Calculated properties

Ti2MgO4 [No. 63], +3% (001) biaxial strain by LDA -> DOS near EF (about ±0.4 eV) 0.468 states/eV per atom
CsIF6 [R-3m] by PBEsol (remark: doubtful) -> harmonic mean of the directional hole effective masses 5.246 mₑ
NbLi3S2Se2 [No. 35], -1.6% (100) biaxial strain by r2SCANh -> theoretical Eg (direct) 3.728 eV
TiMnTe4 [C2/m], +1.6% biaxial strain in the (100) plane by rev-vdW-DF2 -> DOS near EF (about ±0.2 eV) 0.603 states/eV per atom, DOS spin polarization near EF 19.54 %, largest local spin magnetic moment μ_spin 3.071 μB, strain energy per atom 1.771 meV per atom, mean in-plane stress σ∥ (positive = tensile) 0.694 GPa
Ru2Ta3 [No. 166], lattice fixed to that of Mo3Ru2 by LDA -> DOS near EF (about ±0.2 eV) 1.213 states/eV per atom
CuMo4GeC2 [No. 187] by HSE06 -> formation energy 0.0 eV/atom
GaAlAu2Ba [No. 25] by r2SCAN -> DOS near EF (about ±0.2 eV) 0.559 states/eV per atom
orthorhombic SnTi3, under 12 GPa by revTPSS -> theoretical electronic band gap 0.0 eV
CuAlS2 [P-4m2] by LDA -> mean atomic volume 18 Å³/atom; vs expt.: CuAlS2 (I-42d): volume 18.38 Å³/atom (diffraction)
WC-type ruthenium monoboride by PBEsol -> mean atomic volume 10 Å³/atom
Sn3AgNi3 [No. 8] by HSE12s -> mean atomic volume 17 Å³/atom
ZrY2CaO6 [No. 146] by RPA@r2SCAN -> formation energy -3.7 eV/atom